Calculated properties

Compound; Space group; Theory; Mean atomic volume [Å3/atom]; experiment
tantalum boride (Ta5B6); Cmmm, No. 65; r2SCAN+rVV10; 10.6; volume = 10.61 Å³/atom (diffraction)
potassium magnesium phosphide (KMgP); P4/nmm, No. 129; r²SCAN; 24.9; -
intermetallic ScZr2In; P4/mmm, No. 123; r²SCAN; 22.5; -
thorium niobium carbide (ThNbC2); Pnma, No. 62; r2SCAN+rVV10; 15.0; -
Nd2PbO; I-42d; HSE; 26.5; -
Fe3P4O14; P21/c, No. 14; r2SCAN+U; 11.7; Fe3P4O14 (Pnma): volume = 13.26 Å³/atom (293 K, diffraction)
cubic Laves phase Rh2Y; -; r²SCAN; 17.6; volume = 17.49 Å³/atom (diffraction)
K2Zn5As4; Cmcm; r²SCAN; 21.5; volume = 21.57 Å³/atom (173 K, diffraction)
CuBa2O2I; P21/m, No. 11; HSE; 28.7; volume = 28.10 Å³/atom (diffraction)
cadmium zinc telluride (CdZnTe2); I-42d, No. 122; r2SCANh; 31.6; -
aluminum tantalum oxide (AlTa2O6); P42/mnm, No. 136; r²SCAN; 10.7; -
SO2F2; P41212, No. 92; r2SCAN+rVV10; 14.2; -
indium selenide (In6Se7); P21/m, No. 11; r²SCAN; 26.4; In6Se7 (P21): volume = 25.55 Å³/atom (diffraction)
spinel MnLu2Se4; -; r²SCAN; 26.5; -
lanthanum cobalt chloride (La2Co2Cl); P-6m2, No. 187; r²SCAN; 23.8; -
intermetallic Fe3Al8; C2/c, No. 15; r²SCAN; 13.6; -
indium tin sulfide (InSn2S4); R-3m, No. 166; r2SCAN+rVV10; 23.2; -
barium tungsten nitride (BaWN3); P21/c, No. 14; r²SCAN; 16.8; -
InNb2C MAX phase; -; r²SCAN; 15.8; -
intermetallic LaZnSn; P63/mmc, No. 194; r²SCAN; 26.3; -
lithium lanthanum titanium oxide (LiLa3Ti4O12); Cm, No. 8; r2SCAN+rVV10; 11.8; -
tantalum silicide (TaSi); Pnma, No. 62; r²SCAN; 15.2; -
Zr2As3Se; P4mm, No. 99; r²SCAN; 19.5; -
intermetallic Pd4Cu3Al2; P-3m1, No. 164; r²SCAN; 13.4; -
calcium zinc oxide (CaZnO2); R-3m, No. 166; HSE; 11.6; -
Cs12S3I5; P-1, No. 2; r2SCAN+rVV10; 55.2; -
Li4Co3Sn3Sb2O16; Cm; r2SCAN+U; 11.2; -
intermetallic SrLa5Bi6; C2/m, No. 12; r2SCAN+rVV10; 36.8; -
thallium indium sulfide (TlIn3S5); C2/m, No. 12; r2SCAN+rVV10; 23.7; volume = 23.56 Å³/atom (diffraction)
antiperovskite BiSr3N; -; r2SCAN+rVV10; 28.1; -
titanium bismuth telluride (Ti3BiTe); P4/nmm, No. 129; r²SCAN; 23.3; -
Mg2SbN; P63/mmc; r2SCAN+rVV10; 16.5; -